DFT results

Within r²SCAN+D3(BJ), a neutral Al monovacancy in Hf6Al2CN (C2/m) (30 atoms per supercell) is found to have a density of states within about 0.4 eV of the Fermi level of 0.548 states/eV per atom.
The (100) surface plane of hafnium silicon telluride (P4/nmm) (d_slab = 9.1 Å) was studied in PBE, where its density of states within about 0.2 eV of the Fermi level equals 0.560 states/eV per atom.
Within PBE, a neutral H interstitial in WMoN2 (Pmm2) (32-atom cell, from the pure elements) is found to have a defect formation energy of 1.57 eV.
The (0001) surface plane of hexagonal trisodium antimonide (P63/mmc) (d_slab = 14.2 Å) was studied in MACE-MPA-0 (machine-learned potential), where its surface energy equals 0.25 J/m².
An ultrathin sheet of ZrSnSe3S was studied in PET-MAD-S 1.6 (machine-learned potential), where its energy of mixing from ZrSnSe4 and ZrSnS4 as such sheets equals 9.113 meV/atom.
Within optB88-vdW, Cd3SSe2 (Cm) is found to have a calculated widest gap near the Fermi level of 0.586 eV and a calculated gap between filled and empty levels of 0.586 eV.
The (010) surface of Ge3SSeTe (Cm) (10.0 Å film) was studied in PBE, where its surface energy equals 0.21 J/m².
Within PBEsol, hexagonal molybdenum monophosphide is found to have a lattice constant a of 3.208 Å, a lattice constant c of 3.174 Å, a density of 7.451 g/cm³, a mean distance to the nearest neighbour of 2.439 Å and a shortest distance between two atoms of 2.439 Å. Measurements on MoP (P-6m2) find a = 3.226 Å (WC-type hexagonal, single crystal, 300 K, single-crystal X-ray diffraction) and a density of 7.5 g/cm³.
Within PBE+D3(BJ), an ultrathin sheet of InGaSeTe (P3m1) (thickness 1 layer) (remark: doubtful) is found to have an electron affinity of 4.17 eV.
Ca3ZnO4 (P-43m) was studied in MACE-MPA-0 (machine-learned potential), where its shear modulus (Hill average) equals 23.05 GPa, its Young's modulus (Hill average) equals 62.62 GPa, its elastic constant C11 equals 91.14 GPa, its elastic constant C12 equals 64.73 GPa, its elastic constant C44 equals 33.48 GPa and its highest zone-centre vibration of the computed cell equals 428.0 cm⁻¹.
Within PBEsol, the (11-20) surface plane of AuInSn (R-3m) (d_slab = 7.0 Å) is found to have a work function of 4.33 eV.
The (001) surface plane of CrB-type calcium monosilicide (d_slab = 13.5 Å) was studied in LDA, where its work function equals 3.46 eV.
Within PET-MAD-S 1.6 (machine-learned potential), the (110) surface plane of silicon ditelluride (I-42d) (d_slab = 11.1 Å) is found to have a surface energy of 0.44 J/m².
Within r2SCAN, GaAl2Sb3 (P3m1) (remark: doubtful: it includes the strain energy of another functional's geometry) is found to have an energy of formation of -0.25 eV per atom.
Within PBE+D3(BJ), a neutral Si-on-Ge antisite in Ge3Si3N8 (P-6) (28-atom cell, from the pure elements) (remark: doubtful: it includes the strain energy of another functional's geometry) is found to have a defect formation energy of -2.62 eV.
FeCo4 (C2/m) was studied in PBEsol, where its shortest distance between two atoms equals 2.430 Å.